Calculated properties

Within PBEsol+D3, MgGa2Se4 [P-42m] is found to have a ΔHf of -0.78 eV per atom. Within HSE06, In3AlAsSb3 [Pm] is found to have a ΔHf of -0.26 eV per atom. BeHg4STe4 [Imm2, No. 44] was studied in r²SCAN, where its ΔHf equals -0.22 eV per atom. Ta2Nb2AsBi3 [Pmm2] was studied in PET-OMat-S (machine-learned potential), where its ΔHf equals 0.27 eV per atom. Within vdW-DF-cx, Cu2Al2S2TeSe [P1, No. 1] (remark: doubtful: it includes the strain energy of another functional's geometry) is found to have a ΔHf of -0.63 eV per atom. MgGa [Cmcm, No. 63] was studied in HSE06 (remark: doubtful: it includes the strain energy of another functional's geometry), where its ΔHf equals -0.13 eV per atom. In the lab, MgGa (I41/a) shows a formation enthalpy of -26 kJ/mol (referred to solid Mg and solid Ga). Within rSCAN, Cd3ZnTe3S [Pmm2] (remark: doubtful: it includes the strain energy of another functional's geometry) is found to have a ΔHf of -0.58 eV per atom. Within optB86b-vdW, C16 Zr2Ni [I4/mcm, No. 140] (remark: doubtful: it includes the strain energy of another functional's geometry) is found to have a ΔHf of -0.35 eV per atom. In the lab, it shows a formation enthalpy of -93.5 kJ/mol (by direct synthesis calorimetry). Within r²SCAN, YAgSeTe [R-3m, No. 166] is found to have a ΔHf of -1.25 eV per atom. half-Heusler HfRhAs [F-43m, No. 216] was studied in PBEsol, where its ΔHf equals -0.96 eV per atom. Within r²SCAN, YLuV2O8 [I-4, No. 82] is found to have a ΔHf of -3.25 eV per atom. CaCu4Zn2 [I4/mmm] was studied in r²SCAN, where its ΔHf equals -0.13 eV per atom.